[HSE06] rhombohedral Mn2NiCoCa6O12 (space group #155) (remark: not the ground state): magnetic moment = 0.5 μB per atom
[vdW-DF-C09] Al8Rh2Fe, slab model of the (001) surface, slab thickness of about 11 Å, surface indexed in the ordered cell (remark: not the ground state): magnetic moment = 0.1 μB per atom
[HSE06] hexagonal FeTaB (space group #189), (10-10) surface plane, film 5.1 angstroms in thickness: magnetic moment = 0.7 μB per atom
[r2SCAN] triclinic Ni7Co4Fe (space group #2), (001) surface plane, film 18.0 angstroms in thickness: magnetic moment = 1.3 μB per atom
[N12] Mn4NiPd5Cu2 (space group I4/mmm): magnetic moment = 1.4 μB per atom
[rVV10] tetragonal SnIr2U2 (space group #127): magnetic moment = 0.5 μB per atom
[optB86b-vdW+SOC] CmAs (space group Fm-3m), (001) surface, 14.5 Å film: magnetic moment = 3.3 μB per atom
[r2SCAN] Co2AgCu (space group R-3m), (11-20) surface, 5.2 Å film: magnetic moment = 1.0 μB per atom
[OFR2] trigonal Re2CoO8 (space group #164): magnetic moment = 0.3 μB per atom; vs expt.: saturation moment per atom = 0.1818 μB (powder, 2 K, VSM M-H curve to 9 T)
[HISS] orthorhombic iridium tetrafluoride (space group #43), (100) surface plane, film 9.4 angstroms in thickness: magnetic moment = 0.4 μB per atom
[PBEsol] tetragonal Pt2FeW (space group #139), (100) surface plane, film 3.8 angstroms in thickness: magnetic moment = 0.7 μB per atom
[r2SCAN] orthorhombic Co3Ir3Nb2 (space group #38): magnetic moment = 0.4 μB per atom